Relaxed structures from a DFT study of Zn on Si's site in Si2CN4 (Aea2)

They can include metastable forms and reference structures, such as a clean host or a free molecule. Learned potentials proposed many of the starting structures, and made any amorphous part.

A periodic cell (12 C, 48 N, 23 Si and 1 Zn atoms, charge -2), relaxed in DD-RSH-CAM with forces of up to 0.11 eV/Å left:
84
Lattice="10.9346 0 0 5.4673 -6.963 -7.2743 5.4673 6.963 -7.2743" pbc="T T T"
C 16.386 0.031 -14.363
C 10.772 -0.185 -14.169
N 19.385 -1.168 -11.949
N 13.859 -1.138 -11.908
C 13.651 0.039 -11.858
C 19.15 0.001 -11.943
N 18.892 1.162 -11.885
N 13.45 1.207 -11.752
Si 7.678 -4.149 -9.735
Si 13.17 -4.119 -9.687
Si 15.907 -2.867 -9.706
Si 10.414 -2.812 -9.701
Si 16.941 2.787 -9.699
Si 11.467 2.852 -9.709
Si 8.71 4.132 -9.663
Si 14.232 4.159 -9.67
N 10.733 -1.153 -9.524
N 16.217 -1.199 -9.484
C 10.937 0.022 -9.522
C 16.412 -0.029 -9.511
N 11.138 1.199 -9.48
N 16.606 1.151 -9.5
N 17.105 -3.85 -9.135
N 11.661 -3.734 -8.938
N 8.928 -3.224 -8.946
N 14.388 -3.191 -8.932
N 7.502 3.157 -8.918
N 12.962 3.247 -8.935
N 15.714 3.704 -8.927
N 10.227 3.764 -8.921
Si 11.495 -4.112 -7.266
Si 8.754 -2.874 -7.256
Si 14.192 -2.753 -7.26
Si 7.692 2.767 -7.257
Si 13.126 2.85 -7.274
Si 15.927 4.062 -7.254
Si 10.388 4.169 -7.266
Zn 5.893 -4.274 -7.242
N 13.569 -1.157 -7.229
C 13.515 0.026 -7.158
N 11.118 -5.758 -7.073
N 8.436 -1.2 -7.099
C 8.287 -0.024 -7.092
N 13.438 1.214 -7.056
N 10.721 5.818 -7.067
N 8.158 1.165 -7.045
N 5.536 5.574 -6.932
N 5.123 -5.997 -6.802
N 7.65 -3.807 -6.458
N 12.99 -3.765 -6.507
N 10.306 -3.144 -6.515
N 6.168 3.026 -6.509
N 11.63 3.249 -6.514
N 14.387 3.745 -6.533
N 8.88 3.786 -6.521
N 15.617 -2.897 -6.44
Si 14.242 4.146 -4.878
Si 8.733 4.191 -4.855
Si 7.683 -4.102 -4.839
Si 13.15 -4.145 -4.843
Si 4.897 -2.754 -4.815
Si 10.422 -2.794 -4.838
Si 6.03 2.793 -4.821
Si 11.483 2.86 -4.842
N 11.132 1.207 -4.662
N 10.77 -1.149 -4.6
C 10.952 0.03 -4.649
N 5.729 1.177 -4.482
C 5.456 0.017 -4.442
N 5.188 -1.135 -4.332
N 11.642 -3.755 -4.084
N 6.167 -3.702 -4.083
N 8.93 -3.166 -4.055
N 7.527 3.228 -4.083
N 13.024 3.199 -4.148
N 4.799 3.762 -4.098
N 10.237 3.809 -4.129
N 3.417 -3.228 -4.035
N 2.646 1.163 -2.302
C 2.75 -0.019 -2.238
C 8.251 0.019 -2.194
N 8.01 1.185 -2.225
N 2.861 -1.207 -2.14
N 8.483 -1.151 -2.132

A periodic cell (12 C, 48 N, 23 Si and 1 Zn atoms, charge -4), relaxed in DD-RSH-CAM:
84
Lattice="10.9346 0 0 5.4673 -6.963 -7.2743 5.4673 6.963 -7.2743" pbc="T T T"
C 10.781 -0.142 -14.089
N 19.356 -1.176 -11.958
N 13.859 -1.106 -11.873
C 19.121 -0.006 -11.935
C 13.675 0.079 -11.864
N 18.879 1.157 -11.844
N 13.487 1.253 -11.793
Si 13.14 -4.222 -9.65
Si 7.666 -4.141 -9.724
Si 15.88 -2.862 -9.698
Si 10.402 -2.803 -9.706
Si 11.466 2.848 -9.711
Si 16.886 2.838 -9.665
Si 8.71 4.121 -9.661
N 10.611 -1.127 -9.583
C 10.881 0.03 -9.575
Si 14.118 4.332 -9.592
N 16.185 -1.171 -9.477
C 16.358 0.005 -9.479
N 11.135 1.191 -9.534
N 16.529 1.192 -9.438
N 17.102 -3.816 -9.121
N 11.66 -3.624 -8.944
N 8.915 -3.218 -8.943
N 14.38 -3.225 -8.93
N 12.97 3.147 -8.948
N 7.476 3.183 -8.912
N 10.199 3.705 -8.937
N 15.682 3.807 -8.919
N 11.258 5.752 -7.476
N 11.33 -5.881 -7.297
Si 11.527 -4.247 -7.324
Si 14.164 -2.775 -7.266
N 13.54 -1.17 -7.279
Si 13.122 2.828 -7.278
Si 10.539 4.306 -7.339
Zn 5.896 -4.218 -7.224
Si 8.797 -2.866 -7.246
C 13.507 0.009 -7.155
Si 7.748 2.84 -7.249
Si 15.916 4.101 -7.246
N 8.561 -1.149 -7.11
C 8.369 0.024 -7.091
N 8.197 1.211 -7.043
N 13.455 1.194 -6.996
N 5.493 5.611 -6.855
N 5.192 -5.947 -6.703
N 8.945 3.896 -6.551
N 12.98 -3.757 -6.484
N 10.311 -3.256 -6.5
N 6.204 3.085 -6.515
N 11.631 3.213 -6.511
N 14.393 3.717 -6.524
N 7.631 -3.706 -6.434
N 15.598 -2.858 -6.439
Si 14.234 4.135 -4.881
Si 8.747 4.213 -4.865
Si 13.121 -4.146 -4.837
Si 7.692 -4.032 -4.816
Si 10.402 -2.814 -4.835
Si 4.876 -2.738 -4.811
Si 6.055 2.815 -4.829
Si 11.473 2.857 -4.849
N 10.815 -1.162 -4.675
C 10.954 0.023 -4.66
N 5.704 1.188 -4.564
N 11.112 1.206 -4.626
C 5.436 0.032 -4.469
N 5.151 -1.114 -4.33
N 11.619 -3.76 -4.056
N 6.153 -3.682 -4.084
N 7.553 3.209 -4.087
N 13.018 3.19 -4.14
N 4.796 3.76 -4.105
N 10.248 3.831 -4.127
N 3.397 -3.224 -4.038
N 8.901 -3.075 -4.012
N 2.615 1.164 -2.283
C 2.748 -0.017 -2.225
N 2.872 -1.204 -2.146
N 7.849 1.139 -2.08
N 8.157 -1.137 -1.901
C 7.544 -0.022 -1.593
C 6.288 -0.049 -0.508

A periodic cell (12 C, 48 N, 23 Si and 1 Zn atoms, charge -1, net moment 1 μB), relaxed in DD-RSH-CAM with forces of up to 0.10 eV/Å left:
84
Lattice="10.9346 0 0 5.4673 -6.963 -7.2743 5.4673 6.963 -7.2743" pbc="T T T"
C 16.383 0.038 -14.357
C 10.793 -0.216 -14.265
N 19.417 -1.156 -11.977
C 19.161 0.01 -11.953
N 13.826 -1.143 -11.943
C 13.638 0.035 -11.853
N 18.913 1.171 -11.898
N 13.433 1.201 -11.724
Si 7.685 -4.163 -9.738
Si 13.168 -4.116 -9.677
Si 15.911 -2.882 -9.708
Si 10.409 -2.803 -9.689
Si 16.949 2.755 -9.713
Si 11.46 2.855 -9.703
Si 8.701 4.13 -9.654
Si 14.224 4.161 -9.674
N 16.263 -1.227 -9.468
N 10.716 -1.144 -9.513
C 16.429 -0.054 -9.504
C 10.932 0.029 -9.505
N 16.595 1.131 -9.5
N 11.143 1.203 -9.461
N 17.096 -3.894 -9.148
N 11.658 -3.73 -8.934
N 8.92 -3.223 -8.942
N 14.394 -3.197 -8.926
N 7.495 3.143 -8.915
N 12.958 3.258 -8.933
N 15.71 3.671 -8.931
N 10.222 3.771 -8.919
Si 11.49 -4.106 -7.26
Si 8.754 -2.877 -7.251
Si 14.187 -2.739 -7.26
Si 7.707 2.761 -7.256
Si 13.118 2.851 -7.274
Si 15.902 3.942 -7.278
Si 10.39 4.178 -7.266
Zn 5.933 -4.153 -7.245
N 13.574 -1.142 -7.234
C 13.532 0.04 -7.155
N 5.558 5.579 -7.2
N 11.118 -5.752 -7.064
N 8.394 -1.211 -7.084
C 8.251 -0.035 -7.072
N 10.716 5.825 -7.062
N 8.118 1.155 -7.019
N 13.475 1.23 -7.044
N 5.135 -6.02 -6.812
N 12.991 -3.756 -6.51
N 10.303 -3.13 -6.511
N 6.186 3.078 -6.481
N 11.635 3.258 -6.513
N 8.883 3.783 -6.519
N 14.394 3.761 -6.533
N 7.671 -3.834 -6.447
N 15.606 -2.902 -6.425
Si 14.24 4.149 -4.865
Si 8.735 4.184 -4.853
Si 7.685 -4.105 -4.823
Si 13.148 -4.132 -4.846
Si 10.425 -2.786 -4.833
Si 4.888 -2.744 -4.799
Si 6.034 2.794 -4.792
Si 11.481 2.86 -4.844
N 11.13 1.209 -4.675
N 10.782 -1.148 -4.574
C 10.957 0.031 -4.645
N 5.723 1.179 -4.508
C 5.449 0.02 -4.442
N 5.178 -1.129 -4.314
N 11.64 -3.763 -4.084
N 6.159 -3.705 -4.083
N 8.928 -3.163 -4.052
N 7.53 3.225 -4.073
N 13.024 3.206 -4.147
N 4.805 3.779 -4.095
N 10.238 3.814 -4.129
N 3.412 -3.223 -4.027
N 2.672 1.155 -2.319
C 2.753 -0.027 -2.237
C 8.265 0.02 -2.181
N 8.014 1.182 -2.209
N 2.829 -1.217 -2.113
N 8.53 -1.145 -2.1

A periodic cell (12 C, 48 N, 23 Si and 1 Zn atoms, net moment 2 μB), relaxed in DD-RSH-CAM with forces of up to 0.13 eV/Å left:
84
Lattice="10.9346 0 0 5.4673 -6.963 -7.2743 5.4673 6.963 -7.2743" pbc="T T T"
C 16.376 0.025 -14.368
C 10.764 -0.229 -14.238
N 19.334 -1.165 -11.947
N 13.857 -1.14 -11.92
C 13.678 0.036 -11.949
C 19.13 0.011 -11.949
N 13.514 1.222 -11.938
N 18.904 1.178 -11.895
Si 7.739 -4.173 -9.78
Si 13.143 -4.132 -9.694
Si 10.417 -2.785 -9.723
Si 15.826 -2.78 -9.739
Si 16.943 2.799 -9.71
Si 11.458 2.859 -9.706
Si 8.708 4.128 -9.671
Si 14.232 4.176 -9.656
N 10.669 -1.134 -9.479
C 10.919 0.034 -9.515
C 16.461 -0.027 -9.493
N 16.662 1.138 -9.527
N 11.162 1.2 -9.507
N 16.266 -1.206 -9.416
N 17.123 -3.757 -9.088
N 8.908 -3.216 -8.955
N 11.641 -3.718 -8.946
N 14.383 -3.207 -8.937
N 7.493 3.172 -8.921
N 12.955 3.257 -8.947
N 15.705 3.678 -8.93
N 10.219 3.767 -8.928
Si 11.49 -4.129 -7.282
Si 8.792 -2.801 -7.294
Si 14.175 -2.737 -7.261
Si 7.675 2.773 -7.263
Si 13.126 2.85 -7.285
Si 15.924 4.034 -7.261
Si 10.383 4.17 -7.272
Zn 5.769 -4.336 -7.208
N 13.57 -1.151 -7.249
C 13.516 0.032 -7.17
N 11.104 -5.762 -7.088
C 8.219 -0.034 -7.073
N 8.132 1.146 -7.079
N 13.437 1.218 -7.065
N 10.702 5.815 -7.06
N 8.31 -1.229 -7.027
N 5.565 5.544 -6.962
N 16.003 -6.044 -6.907
N 7.597 -3.769 -6.469
N 12.975 -3.752 -6.517
N 10.263 -3.182 -6.518
N 6.157 3 -6.508
N 11.625 3.245 -6.524
N 8.875 3.769 -6.523
N 14.382 3.751 -6.54
N 15.62 -2.9 -6.449
Si 13.142 -4.139 -4.855
Si 11.475 2.852 -4.866
Si 8.712 4.169 -4.868
Si 14.23 4.17 -4.894
Si 7.684 -4.101 -4.762
Si 10.418 -2.789 -4.841
Si 4.882 -2.738 -4.815
Si 6.007 2.786 -4.82
N 10.768 -1.142 -4.663
C 10.94 0.037 -4.657
N 11.109 1.218 -4.611
N 5.662 1.189 -4.451
C 5.444 0.018 -4.429
N 5.227 -1.146 -4.333
N 13.015 3.194 -4.153
N 11.631 -3.751 -4.093
N 6.157 -3.712 -4.098
N 8.917 -3.146 -4.055
N 7.508 3.226 -4.086
N 4.784 3.783 -4.108
N 10.229 3.805 -4.124
N 3.407 -3.214 -4.044
N 2.881 -1.191 -2.158
C 2.683 -0.024 -2.212
C 8.252 0.024 -2.18
N 2.477 1.157 -2.221
N 7.977 1.183 -2.214
N 8.526 -1.136 -2.117

A periodic cell (12 C, 48 N, 23 Si and 1 Zn atoms, charge +4), relaxed in DD-RSH-CAM with forces of up to 0.15 eV/Å left:
84
Lattice="10.9346 0 0 5.4673 -6.963 -7.2743 5.4673 6.963 -7.2743" pbc="T T T"
C 16.413 0.011 -14.308
N 13.425 1.225 -12.639
C 13.619 0.07 -12.24
N 19.311 -1.152 -11.856
N 13.806 -1.051 -11.934
C 19.104 0.027 -11.904
N 18.89 1.193 -11.889
N 11.603 3.068 -11.288
Si 15.548 -2.453 -9.87
Si 13.13 -4.177 -9.688
N 10.942 -1.175 -9.736
Si 16.891 2.907 -9.703
Si 8.716 4.101 -9.682
Si 14.125 4.135 -9.661
Si 10.502 -2.748 -9.648
Si 11.433 2.787 -9.596
C 10.997 0.005 -9.549
C 16.493 0.063 -9.456
N 16.652 1.218 -9.495
N 16.329 -1.143 -9.366
N 11.074 1.167 -9.353
N 11.663 -3.745 -8.892
N 14.383 -3.163 -8.928
N 8.958 -3.125 -8.946
N 12.921 3.18 -8.877
N 7.431 3.296 -8.912
N 15.632 3.746 -8.923
N 10.197 3.769 -8.905
N 16.585 -6.101 -7.696
Zn 7.433 -5.566 -7.44
Si 14.211 -2.772 -7.261
Si 8.73 -2.686 -7.331
Si 7.595 2.858 -7.256
C 16.342 6.737 -7.282
Si 11.464 -4.145 -7.236
Si 13.045 2.775 -7.217
Si 15.79 4.08 -7.238
Si 10.359 4.17 -7.23
N 6.031 -3.226 -7.125
N 8.412 -1.093 -7.088
C 8.231 0.088 -7.102
N 8.053 1.255 -7.082
N 11.152 -5.776 -7.005
N 14.065 -1.158 -6.957
C 13.705 -0.009 -6.995
N 13.371 1.124 -6.996
N 10.699 5.809 -7.026
N 5.163 5.649 -6.802
N 7.233 -3.495 -6.56
N 13.008 -3.725 -6.501
N 10.14 -3.241 -6.504
N 4.985 -3.122 -6.455
N 6.073 3.103 -6.468
N 11.545 3.186 -6.453
N 14.29 3.692 -6.49
N 8.798 3.852 -6.526
Si 7.586 -4.11 -4.854
Si 8.598 4.194 -4.891
Si 14.065 4.213 -4.908
Si 13.101 -4.134 -4.832
Si 10.328 -2.798 -4.838
Si 5.93 2.716 -4.812
Si 11.379 2.798 -4.784
Si 4.974 -2.86 -4.666
N 10.591 -1.147 -4.647
C 10.797 0.025 -4.579
N 5.412 -1.269 -4.532
C 5.551 -0.086 -4.536
N 5.69 1.093 -4.484
N 11.003 1.2 -4.471
N 11.6 -3.705 -4.096
N 8.83 -3.261 -4.072
N 3.428 -3.224 -4.076
N 12.912 3.189 -4.076
N 7.388 3.289 -4.057
N 10.136 3.865 -4.121
N 4.514 3.46 -3.915
Si 3.072 2.722 -2.885
N 2.968 -1.143 -2.349
C 2.943 0.014 -2.287
N 8.321 -1.184 -2.219
C 8.189 -0.002 -2.236
N 8.042 1.186 -2.229
N 2.898 1.241 -2.063

A periodic cell (12 C, 48 N, 23 Si and 1 Zn atoms, charge +1, net moment 3 μB), relaxed in DD-RSH-CAM with forces of up to 0.15 eV/Å left:
84
Lattice="10.9346 0 0 5.4673 -6.963 -7.2743 5.4673 6.963 -7.2743" pbc="T T T"
C 16.375 0.025 -14.356
N 19.354 -1.156 -11.973
C 13.66 0.031 -11.95
C 19.14 0.02 -11.958
N 13.49 1.216 -11.951
N 13.82 -1.148 -11.927
N 18.933 1.189 -11.908
Si 7.744 -4.173 -9.776
Si 13.143 -4.134 -9.687
Si 10.425 -2.777 -9.712
Si 15.82 -2.777 -9.744
Si 16.956 2.78 -9.724
Si 11.451 2.859 -9.697
Si 8.704 4.133 -9.665
Si 14.221 4.174 -9.661
N 10.671 -1.131 -9.46
C 10.918 0.038 -9.495
C 16.471 -0.036 -9.483
N 16.672 1.13 -9.519
N 11.159 1.204 -9.491
N 16.276 -1.213 -9.402
N 17.121 -3.755 -9.095
N 8.911 -3.213 -8.953
N 11.641 -3.725 -8.94
N 14.383 -3.209 -8.932
N 7.488 3.173 -8.916
N 12.952 3.261 -8.94
N 15.698 3.644 -8.932
N 10.215 3.773 -8.924
Si 11.484 -4.13 -7.274
Si 8.795 -2.794 -7.294
Si 14.165 -2.732 -7.262
Si 7.691 2.774 -7.262
Si 13.109 2.848 -7.279
Si 15.892 3.909 -7.278
Si 10.38 4.175 -7.268
Zn 5.81 -4.248 -7.214
N 13.591 -1.139 -7.238
C 13.534 0.043 -7.161
N 5.582 5.539 -7.225
N 11.105 -5.763 -7.076
C 8.195 -0.037 -7.061
N 8.094 1.143 -7.062
N 13.459 1.231 -7.055
C 16.246 6.709 -7.095
N 16.017 -6.059 -6.986
N 8.295 -1.229 -7.019
N 10.698 5.815 -7.046
N 7.606 -3.77 -6.46
N 12.973 -3.75 -6.519
N 10.261 -3.174 -6.515
N 6.174 3.046 -6.479
N 11.623 3.252 -6.515
N 8.875 3.769 -6.517
N 14.381 3.761 -6.537
N 15.603 -2.92 -6.437
Si 13.141 -4.127 -4.856
Si 11.471 2.85 -4.859
Si 8.712 4.164 -4.861
Si 14.226 4.171 -4.879
Si 7.682 -4.101 -4.751
Si 10.42 -2.785 -4.838
Si 4.882 -2.737 -4.804
Si 6.005 2.785 -4.788
N 10.769 -1.143 -4.645
C 10.941 0.037 -4.647
N 11.108 1.218 -4.6
N 5.643 1.193 -4.455
C 5.437 0.019 -4.431
N 5.23 -1.146 -4.337
N 11.629 -3.759 -4.095
N 6.151 -3.719 -4.092
N 8.916 -3.148 -4.052
N 7.511 3.219 -4.079
N 13.017 3.196 -4.148
N 4.789 3.804 -4.104
N 10.23 3.815 -4.125
N 3.406 -3.209 -4.038
C 2.678 -0.021 -2.199
C 8.261 0.019 -2.169
N 2.455 1.158 -2.191
N 7.994 1.178 -2.195
N 2.876 -1.187 -2.147
N 8.557 -1.139 -2.09

A periodic cell (12 C, 48 N, 23 Si and 1 Zn atoms, charge +3, net moment 1 μB), relaxed in DD-RSH-CAM with forces of up to 0.16 eV/Å left:
84
Lattice="10.9346 0 0 5.4673 -6.963 -7.2743 5.4673 6.963 -7.2743" pbc="T T T"
C 16.306 -0.003 -14.293
C 13.688 -0.048 -11.865
C 19.15 0.036 -11.883
N 13.486 1.129 -11.95
N 18.9 1.192 -11.869
N 13.886 -1.214 -11.768
N 19.406 -1.13 -11.833
N 15.663 -3.244 -11.155
Si 13.06 -4.178 -9.673
N 11.002 -1.15 -9.662
Si 11.464 2.865 -9.703
Si 16.935 2.882 -9.675
Si 8.753 4.104 -9.735
Si 10.516 -2.712 -9.634
C 11.052 0.047 -9.605
Si 14.196 4.176 -9.641
Si 15.635 -2.643 -9.526
N 11.12 1.223 -9.523
N 16.661 1.218 -9.476
C 16.445 0.06 -9.433
N 16.241 -1.123 -9.344
N 14.096 -3.01 -8.959
N 11.575 -3.814 -8.893
N 8.977 -3.085 -8.941
N 7.494 3.293 -8.899
N 12.926 3.256 -8.909
N 10.217 3.771 -8.925
N 15.691 3.761 -8.901
N 16.489 -6.164 -7.87
Zn 7.166 -5.281 -7.709
N 16.423 -3.198 -7.719
Si 8.806 -2.718 -7.283
Si 13.878 -2.679 -7.317
C 16.355 6.705 -7.342
Si 11.409 -4.194 -7.228
Si 7.65 2.834 -7.229
Si 13.05 2.876 -7.237
Si 10.351 4.142 -7.223
Si 15.852 4.085 -7.23
C 8.173 0.021 -7.068
N 8.029 1.193 -7.094
N 11.015 -5.788 -6.952
N 8.304 -1.169 -6.998
C 13.487 0.065 -6.993
N 13.376 1.235 -7.046
N 10.623 5.794 -7.049
N 13.601 -1.124 -6.878
N 15.625 -3.046 -6.807
N 5.276 5.645 -6.768
N 7.772 -3.886 -6.513
N 12.928 -3.803 -6.498
N 10.256 -3.153 -6.48
N 6.105 3.077 -6.477
N 14.327 3.752 -6.507
N 11.579 3.258 -6.411
N 8.869 3.749 -6.423
Si 4.981 -2.871 -4.91
N 5.338 -1.253 -4.906
Si 14.123 4.239 -4.914
Si 7.741 -4.184 -4.776
Si 13.107 -4.143 -4.832
Si 10.4 -2.766 -4.799
Si 5.948 2.694 -4.824
C 5.48 -0.085 -4.738
Si 11.436 2.835 -4.725
Si 8.693 4.1 -4.747
N 10.675 -1.129 -4.59
C 10.921 0.035 -4.566
N 5.601 1.08 -4.528
N 11.18 1.197 -4.505
N 6.191 -3.778 -4.142
N 11.647 -3.698 -4.06
N 3.481 -3.234 -4.149
N 7.395 3.181 -4.055
N 12.984 3.235 -4.082
N 8.914 -3.203 -4.028
N 4.564 3.495 -3.919
Si 3.14 2.76 -2.902
N 3.009 -1.127 -2.411
C 2.962 0.032 -2.345
N 8.42 -1.144 -2.153
C 8.237 0.03 -2.164
N 8.046 1.209 -2.136
N 2.884 1.261 -2.15

A periodic cell (12 C, 48 N and 24 Si atoms), relaxed in HSE06 with forces of up to 0.15 eV/Å left:
84
Lattice="10.9346 0 0 5.4673 -6.963 -7.2743 5.4673 6.963 -7.2743" pbc="T T T"
C 10.959 -0.023 -14.3
C 16.408 -0.002 -14.287
N 19.344 -1.191 -11.857
C 13.678 -0.026 -11.87
C 19.158 -0.007 -11.881
N 18.971 1.177 -11.856
N 13.823 -1.216 -11.841
N 13.53 1.164 -11.846
Si 13.155 -4.166 -9.672
Si 7.694 -4.146 -9.677
Si 10.427 -2.827 -9.682
Si 15.888 -2.831 -9.679
Si 11.476 2.805 -9.67
Si 16.951 2.808 -9.678
Si 8.746 4.142 -9.68
Si 14.212 4.127 -9.676
C 16.422 -0.01 -9.457
N 10.81 -1.198 -9.441
N 16.25 -1.196 -9.444
C 10.947 -0.007 -9.444
N 11.082 1.185 -9.393
N 16.593 1.176 -9.419
N 11.642 -3.792 -8.926
N 17.114 -3.79 -8.927
N 8.913 -3.182 -8.925
N 14.377 -3.196 -8.927
N 7.528 3.175 -8.927
N 12.992 3.163 -8.924
N 10.261 3.786 -8.928
N 15.726 3.765 -8.925
Si 6.026 -4.168 -7.254
Si 14.227 -2.833 -7.252
Si 7.688 2.804 -7.255
Si 10.415 4.144 -7.25
Si 15.888 4.126 -7.251
Si 11.484 -4.151 -7.25
Si 8.748 -2.827 -7.248
Si 13.149 2.804 -7.25
N 5.675 -5.802 -7.013
N 11.124 -5.78 -6.985
N 8.373 -1.202 -6.99
N 13.902 -1.194 -6.993
C 8.214 -0.014 -7.024
C 13.689 -0.014 -7.019
N 8.053 1.174 -7.008
N 13.475 1.166 -6.993
N 5.309 5.755 -6.994
N 10.755 5.777 -6.988
N 7.536 -3.802 -6.499
N 12.996 -3.78 -6.5
N 10.263 -3.184 -6.501
N 15.735 -3.214 -6.5
N 6.175 3.163 -6.502
N 11.639 3.184 -6.502
N 8.905 3.767 -6.502
N 14.377 3.758 -6.499
Si 7.692 -4.169 -4.825
Si 13.154 -4.152 -4.827
Si 4.961 -2.842 -4.828
Si 10.417 -2.824 -4.825
Si 6.015 2.793 -4.828
Si 11.485 2.811 -4.83
Si 8.739 4.124 -4.827
Si 14.22 4.136 -4.828
N 5.339 -1.214 -4.582
N 10.755 -1.189 -4.564
C 5.488 -0.025 -4.604
C 10.95 -0.007 -4.597
N 5.636 1.165 -4.576
N 11.144 1.177 -4.578
N 6.175 -3.81 -4.075
N 11.643 -3.783 -4.076
N 3.445 -3.195 -4.077
N 8.91 -3.204 -4.074
N 7.53 3.147 -4.076
N 12.993 3.184 -4.075
N 4.799 3.759 -4.077
N 10.256 3.764 -4.08
N 2.899 -1.191 -2.165
N 8.374 -1.206 -2.151
C 2.75 -0.001 -2.184
C 8.214 -0.018 -2.165
N 2.599 1.188 -2.156
N 8.053 1.17 -2.128

A periodic cell (12 C, 48 N, 23 Si and 1 Zn atoms, charge +4), relaxed in HSE06:
84
Lattice="10.9346 0 0 5.4673 -6.963 -7.2743 5.4673 6.963 -7.2743" pbc="T T T"
C 16.436 0.009 -14.287
N 13.449 1.225 -12.695
C 13.631 0.077 -12.253
N 13.807 -1.04 -11.896
C 19.116 0.025 -11.876
N 18.923 1.202 -11.865
N 19.305 -1.163 -11.813
N 11.582 3.001 -11.308
Si 15.584 -2.461 -9.861
N 11.002 -1.181 -9.792
Si 13.134 -4.175 -9.697
Si 10.509 -2.745 -9.671
Si 16.884 2.9 -9.706
Si 8.713 4.11 -9.697
Si 14.111 4.124 -9.67
Si 11.415 2.765 -9.602
C 10.992 -0.001 -9.549
N 16.645 1.211 -9.467
C 16.532 0.041 -9.427
N 16.414 -1.178 -9.331
N 11.007 1.162 -9.294
N 8.947 -3.079 -8.97
N 11.655 -3.756 -8.906
N 14.382 -3.152 -8.94
N 12.92 3.139 -8.896
N 7.434 3.288 -8.927
N 10.203 3.793 -8.923
N 15.631 3.769 -8.936
N 16.559 -6.042 -7.696
Zn 7.416 -5.554 -7.456
Si 14.22 -2.783 -7.265
Si 8.731 -2.673 -7.341
Si 7.591 2.88 -7.26
C 16.319 6.784 -7.276
Si 11.463 -4.142 -7.243
N 6.029 -3.228 -7.165
Si 13.032 2.763 -7.223
Si 15.777 4.109 -7.247
Si 10.356 4.172 -7.237
N 8.408 -1.082 -7.055
C 8.24 0.108 -7.067
N 11.157 -5.768 -6.974
C 13.724 -0.016 -6.962
N 13.378 1.122 -6.954
N 8.078 1.286 -7.037
N 10.747 5.795 -7.006
N 14.099 -1.166 -6.925
N 5.142 5.687 -6.793
N 7.235 -3.488 -6.585
N 13.009 -3.733 -6.515
N 10.144 -3.231 -6.517
N 4.975 -3.139 -6.475
N 6.058 3.116 -6.484
N 11.521 3.153 -6.467
N 14.265 3.72 -6.512
N 8.784 3.896 -6.538
Si 7.578 -4.123 -4.877
Si 8.598 4.211 -4.888
Si 14.052 4.207 -4.915
Si 13.098 -4.136 -4.842
Si 10.321 -2.812 -4.842
Si 5.926 2.711 -4.827
Si 11.363 2.789 -4.787
Si 4.978 -2.884 -4.68
N 10.602 -1.164 -4.623
N 5.482 -1.308 -4.525
C 5.587 -0.112 -4.544
C 10.781 0.018 -4.549
N 5.701 1.077 -4.507
N 10.958 1.204 -4.426
N 11.588 -3.735 -4.108
N 8.814 -3.266 -4.083
N 3.417 -3.202 -4.096
N 12.899 3.173 -4.085
N 7.388 3.287 -4.07
N 10.145 3.883 -4.132
N 4.508 3.448 -3.932
Si 3.064 2.732 -2.885
N 2.934 -1.135 -2.361
C 2.931 0.029 -2.28
N 8.273 -1.203 -2.206
C 8.174 -0.01 -2.227
N 8.062 1.189 -2.22
N 2.901 1.26 -2.032

A periodic cell (12 C, 48 N, 23 Si and 1 Zn atoms, charge +2), relaxed in HSE06 with forces of up to 0.19 eV/Å left:
84
Lattice="10.9346 0 0 5.4673 -6.963 -7.2743 5.4673 6.963 -7.2743" pbc="T T T"
C 16.346 -0.045 -14.475
C 10.602 -0.121 -14.001
N 13.672 1.206 -12.315
C 13.697 0.012 -12.104
N 13.73 -1.161 -11.892
C 19.106 0.009 -11.867
N 18.777 1.164 -11.905
N 19.407 -1.152 -11.778
N 11.745 3.005 -11.183
Si 13.268 -4.203 -9.78
Si 8.826 4.112 -9.758
Si 7.633 -4.207 -9.723
Si 10.412 -2.802 -9.683
Si 15.929 -2.684 -9.717
Si 16.978 2.916 -9.703
Si 14.258 4.136 -9.595
C 16.381 0.116 -9.463
N 16.522 1.304 -9.495
Si 11.559 2.735 -9.52
N 10.619 -1.176 -9.401
N 16.22 -1.071 -9.378
C 10.937 -0.025 -9.319
N 11.258 1.117 -9.17
N 17.049 -3.798 -9.119
N 14.393 -3.159 -8.964
N 7.577 3.208 -8.976
N 8.931 -3.322 -8.922
N 10.3 3.737 -8.926
N 15.796 3.895 -8.897
N 11.841 -3.523 -8.809
N 13.073 3.159 -8.832
Zn 15.957 -4.942 -8.151
Si 13.259 -2.67 -7.791
N 10.98 -5.824 -7.401
N 13.251 -1.1 -7.356
Si 8.709 -2.772 -7.324
Si 7.706 2.825 -7.3
Si 10.419 4.114 -7.25
Si 11.352 -4.24 -7.222
Si 13.205 2.862 -7.153
Si 15.957 4.163 -7.2
N 8.402 -1.17 -7.111
C 8.261 0.024 -7.121
C 13.409 0.076 -7.127
N 8.14 1.205 -7.086
N 10.78 5.751 -7.009
N 13.578 1.22 -6.848
N 5.555 5.7 -6.779
N 15.7 -5.941 -6.628
N 12.879 -3.778 -6.54
N 10.114 -3.299 -6.468
N 6.181 3.071 -6.53
N 11.655 3.194 -6.489
N 8.893 3.8 -6.532
N 14.426 3.837 -6.47
N 6.088 -2.977 -6.36
N 7.258 -3.383 -6.261
Si 13.174 -4.134 -4.88
Si 6.033 2.748 -4.856
Si 8.735 4.181 -4.873
Si 10.412 -2.767 -4.829
Si 11.468 2.88 -4.803
Si 14.257 4.173 -4.8
Si 7.764 -4.2 -4.686
Si 5.194 -2.928 -4.711
N 10.654 -1.108 -4.733
N 5.466 -1.28 -4.561
C 5.595 -0.082 -4.565
C 10.855 0.075 -4.649
N 5.73 1.107 -4.51
N 11.028 1.256 -4.528
N 3.589 -3.283 -4.19
N 11.706 -3.634 -4.093
N 7.55 3.143 -4.124
N 13.034 3.172 -4.122
N 4.84 3.718 -4.05
N 10.253 3.922 -4.124
N 8.956 -3.209 -3.989
N 3.043 -1.205 -2.357
C 2.748 -0.045 -2.276
C 8.267 -0.009 -2.159
N 2.451 1.111 -2.153
N 8.305 -1.191 -2.143
N 8.287 1.21 -2.099
